DFT results

TaN (space group P-62m), (10-10) surface, 12.0 Å film
functional: GGA-PBE
work function: 4.37 eV
measured: TaN (phase not stated): work function 4.3 eV (film, approximate, gate metal)

Ni2Pt (space group P-3m1, #164), under -3% of biaxial strain in the (0001) plane ({111} on the underlying cubic axes)
functional: GGA-PBEsol
density of states within about 0.4 eV of the Fermi level: 1.407 states/eV per atom
spin polarisation near the Fermi level: -59.41 %
largest spin moment on one atom: 0.705 μB

Zn3P2S8 (space group P-4n2, #118)
functional: GGA-PBEsol
lattice constant a: 7.727 Å
lattice constant c: 9.047 Å
measured: a = 7.823, c = 9.053 Å (diffraction)

NiAsP (space group Pca21, #29), (010) face, 11.1 Å film
functional: r²SCAN
surface energy: 0.87 J/m2

NiPt3Co2 (space group C2/m, #12)
functional: GGA-PBEsol
volume: 13.0 Å³/atom

Zn2GeSiN4 (space group Pc)
functional: PET-OMAD-S (machine-learned potential)
bulk modulus: 187 GPa

beta-Ge3N4 (space group P63/m, #176), (0001) face, 7.7 Å film
functional: PET-OMAD-S (machine-learned potential)
surface energy: 2.10 J/m2

SiGe3 (space group P3m1)
functional: GGA-PBE
formation energy: 0.04 eV/atom

OsCa2H6 (space group Fm-3m, #225)
functional: GGA-PBEsol
computed smallest direct gap: 2.664 eV

NiPdGeSi (space group Pmc21, #26), (010) face, 17.7 Å film
functional: PET-OMat-S (machine-learned potential)
surface energy: 1.28 J/m2

HfW2CrN2 (space group P4mm), (110) surface, 4.3 Å film
functional: GGA-PBEsol
remark: doubtful
density of states within about 0.2 eV of the Fermi level: 0.680 states/eV per atom

zinc-blende CdSe (space group F-43m, #216)
functional: DFT-LDA
volume: 27.4 Å³/atom
measured: CdSe (P63mc): volume 28.05 Å³/atom (diffraction)

hcp Y (space group P63/mmc), (10-10) surface, 9.3 Å film
functional: GGA-PBEsol
work function: 3.37 eV
measured: Y (hcp, P63/mmc): work function 3.1 eV (polycrystal)

CuScSi (space group P31m, #157), neutral Cu_{Si} (next to 3 Cu and 6 Sc), 27-atom cell
functional: GGA-PBEsol
mean outward shift of the defect site's first shell of neighbours: 0.016 Å
largest shift of a host atom: 0.091 Å

In4Al2N5P (space group Cm), Ge substituting for Al (site 2 of 2), 1 in 4
functional: r²SCAN+D3(BJ)
density of states within about 0.4 eV of the Fermi level: 0.081 states/eV per atom

CdSn5O6 (space group Pm), sheet, 2 layers
functional: PBE+D3(BJ)
remark: doubtful
ionization potential: 3.95 eV

Ni2MgO3 (space group P-3m1, #164), (10-10) face, 7.7 Å film
functional: SevenNet-0 (machine-learned potential)
surface energy: 2.29 J/m2

Ga4CaBaP4 (space group P-3m1, #164), (11-20) face, 5.9 Å film
functional: GGA-PBE
density of states within about 0.2 eV of the Fermi level: 0.399 states/eV per atom

Ti2ZrHfO8 (space group Pm, #6), N_{O} (site 1 of 8), 6.25% N
functional: PBEsol+U
net spin moment of the cell: 1 μB
largest spin moment on one atom: 0.748 μB

stishovite (SiO2) (space group P42/mnm), (110) surface, 5.9 Å film
functional: HSE06@PBE
computed band gap: 6.17 eV
measured: bulk SiO2 (P42/mnm): optical gap 8.75 eV (single crystal, 290 K, optical absorption threshold)

Ga2TeSe (space group R3m, #160), nanosheet, 3 layers
functional: r²SCAN+rVV10
remark: doubtful
electron affinity: 4.70 eV

GeSiO4 (space group Pc, #7), B_{Si}, 1 in 4
functional: GGA-PBE
net spin moment of the cell: 1 μB
largest spin moment on one atom: 0.195 μB

Ni2SSe (space group P4mm)
functional: rev-vdW-DF2
formation energy: -0.30 eV/atom

CsRb3K2Br6 (space group Cmmm)
functional: GGA-PBE
static dielectric constant: 11.1